We ran HSE06 with spin–orbit coupling on Y6NiBr10 (space group P-1) and found that its thermopower of the undoped material at 600 K assuming DOS-proportional scattering is -482 μV/K and its thermopower of the undoped material at 900 K assuming DOS-proportional scattering is -369 μV/K. When electrons in KPt2S3 (space group R-3m) is calculated with HSE06 with spin–orbit coupling, the (PF/τ)_max (300 K) is 11 ×10¹⁰ W/(m K² s), the (PF/τ)_max (600 K) is 28 ×10¹⁰ W/(m K² s) and the (PF/τ)_max (900 K) is 41 ×10¹⁰ W/(m K² s). When Li2PtH2 (space group Immm) is calculated with DFT (r2SCAN), the cell volume per atom is 9.8 A^3/atom. We ran DFT (r2SCAN) on Ba3(CO3)Cl4 (space group Pnma) and found that its εs is 9.5. When Ca2FeTaO6 (space group P21/c) (at 600 K) is calculated with r²SCAN+U, the cutoff frequency for 50% of the phonon heat transport in 100 nm grains is 84 cm⁻¹ and the cutoff frequency for 90% of the phonon heat transport in 100 nm grains is 306 cm⁻¹. When KNaSmNbO5 (space group P4/nmm, No. 129) is calculated with DFT (r2SCAN), the one-dimensional rms displacement of K atoms at 298 K is 0.163 Å, the one-dimensional rms displacement of Na atoms at 298 K is 0.092 Å, the one-dimensional rms displacement of Sm atoms at 298 K is 0.075 Å, the one-dimensional rms displacement of Nb atoms at 298 K is 0.069 Å and the one-dimensional rms displacement of O atoms at 298 K is 0.099 Å. We ran r²SCAN+rVV10 on Cr3MoSe8 (space group Pm) (at 300 K) and found that its frequency below which phonons contribute 50% of κL is 64 cm⁻¹ and its frequency below which phonons contribute 90% of κL is 111 cm⁻¹. We ran DFT (r2SCAN) on Ag2GaAlO4 (space group P-3m1, No. 164) and found that its thermal expansion contribution to the band gap temperature coefficient at room temperature is -0.06 meV/K, its implicit (lattice dilation) part of the zero-point bandgap correction is -27 meV and its ΔEg(300 K) from thermal expansion (incl. zero-point) is -36 meV. When CrSnO4 (space group P21/c, No. 14) is calculated with r²SCAN+U and HSE06, the wavenumber of the highest-lying longitudinal polar phonon is 807 cm⁻¹. We ran DFT (r2SCAN) on brookite titanium dioxide and found that its high-frequency dielectric constant is 6.37, its ionic dielectric constant is 55.4, its refractive index is 2.52, its n_max − n_min is 0.118, its sub-gap reflectivity R is 0.187 and its high-frequency polarizability α∞ is 4.93 Å³ per formula unit. Experimentally, it has a refractive index of 2.586 (brookite, at 589 nm) and a size of the birefringence of 0.122 (brookite, single crystal, at 589 nm). Experimentally, TiO2 (rutile, P42/mnm) has an electronic permittivity of 7.3 (square of refractive index). When Cs3GdSb2O6 (space group P-3m1, No. 164) is calculated with DFT (r2SCAN), the mean on-site force constant Φii of Cs is 47 N/m, the mean on-site force constant Φii of Gd is 178 N/m, the mean on-site force constant Φii of Sb is 397 N/m and the mean on-site force constant Φii of O is 157 N/m. We ran DFT (r2SCAN) on Y3PN5 (space group I4/mcm) (remark: has imaginary modes; without LO-TO splitting) and found that its highest Γ-point phonon frequency is 963 cm⁻¹. We ran DFT (r2SCAN) on K2Zn2Si8O19 (space group C2, No. 5) and found that its C11 is 95.7 GPa, its C12 is 3.5 GPa, its C13 is 32.2 GPa, its C22 is 83.1 GPa, its C23 is 44.5 GPa and its C33 is 161 GPa. When CuHg2InS4 (space group Pmn21, No. 31) is calculated with HSE06 with spin–orbit coupling, the Seebeck coefficient α at 600 K without doping is -503 μV/K and the Seebeck coefficient α at 900 K without doping is -330 μV/K. We ran HSE06 with spin–orbit coupling on conduction electrons in La6BO6N3 (space group Cmcm, No. 63) and found that its thermoelectric power at 900 K and a carrier density of 1e+18 cm⁻³ is -584 μV/K, its thermoelectric power at 900 K and a carrier density of 1e+19 cm⁻³ is -385 μV/K and its thermoelectric power at 900 K and a carrier density of 1e+20 cm⁻³ is -190 μV/K. We ran DFT (r2SCAN) on ZrV2O7 (zirconium vanadate) (space group Pa-3, No. 205) and found that its minimum vanadium–oxygen bond distance d_min is 1.69 Å and its minimum zirconium–oxygen bond distance d_min is 2.08 Å. When YRh2B2C (space group I4/mmm, No. 139) is calculated with DFT (r2SCAN), the vibrational Helmholtz free energy at 50 K is 66 meV per atom, the vibrational Helmholtz free energy at 100 K is 64 meV per atom, the vibrational Helmholtz free energy at 200 K is 53 meV per atom, the vibrational Helmholtz free energy at 298 K is 34 meV per atom, the vibrational Helmholtz free energy at 600 K is -61 meV per atom and the vibrational Helmholtz free energy at 1000 K is -242 meV per atom. When LiCaSb (space group Pnma) is calculated with DFT (r2SCAN), the mean on-site force constant Φii of Li is 42 N/m, the mean on-site force constant Φii of Ca is 60 N/m and the mean on-site force constant Φii of Sb is 81 N/m. When Hf2NiRuSb2 (space group I-42d) (at 300 K) is calculated with DFT (r2SCAN), the cutoff frequency for 50% of the phonon heat transport in 100 nm grains is 78 cm⁻¹ and the cutoff frequency for 90% of the phonon heat transport in 100 nm grains is 155 cm⁻¹. When Cu2MgSiTe3S (space group Cm) is calculated with r²SCAN+rVV10, the one-dimensional rms displacement of Cu atoms at 0 K is 0.053 Å, the one-dimensional rms displacement of Mg atoms at 0 K is 0.063 Å, the one-dimensional rms displacement of Si atoms at 0 K is 0.050 Å, the one-dimensional rms displacement of Te atoms at 0 K is 0.040 Å and the one-dimensional rms displacement of S atoms at 0 K is 0.052 Å. We ran r²SCAN+rVV10 on alpha-arsenic tritelluride (space group C2/m, No. 12) (remark: without LO-TO splitting) and found that its highest Γ-point phonon frequency is 203 cm⁻¹. In experiments on it, the highest zone-centre phonon is 200 cm⁻¹ (alpha, monoclinic, powder, 300 K, Raman spectroscopy). We ran r²SCAN+U on Ba4Mn3ScO12 (space group R-3m) and found that its root-mean-square displacement of barium along the c axis at 298 K is 0.091 Å, its u_rms of Ba perpendicular to c at 298 K is 0.079 Å, its root-mean-square displacement of manganese along the c axis at 298 K is 0.064 Å, its u_rms of Mn perpendicular to c at 298 K is 0.063 Å, its root-mean-square displacement of scandium along the c axis at 298 K is 0.066 Å and its u_rms of Sc perpendicular to c at 298 K is 0.073 Å. When Al2CTe (space group I-42d, No. 122) is calculated with HSE06 with spin–orbit coupling, the thermopower of the undoped material at 900 K assuming DOS-proportional scattering is -719 μV/K. We ran r²SCAN with spin–orbit coupling on conduction electrons in Pt9Cu3B5 (space group P-62m, No. 189) (remark: The undoped crystal's own electrons and holes change the coefficient by 10 μV/K or more up to 10²¹ per cm³ at 300 K, up to 10²¹ at 600 K and up to 10²¹ at 900 K, and the second set's often at heavier doping and lower temperature too. Those values hang on the overlap, and on giving electrons and holes the same relaxation time. r2SCAN can close a real gap. HSE06 gives these bands no gap) and found that its thermoelectric power at room temperature and a carrier density of 1e+18 cm⁻³ is -12 μV/K, its thermoelectric power at room temperature and a carrier density of 1e+19 cm⁻³ is -12 μV/K, its thermoelectric power at room temperature and a carrier density of 1e+20 cm⁻³ is -12 μV/K and its thermoelectric power at room temperature and a carrier density of 1e+21 cm⁻³ is -13 μV/K.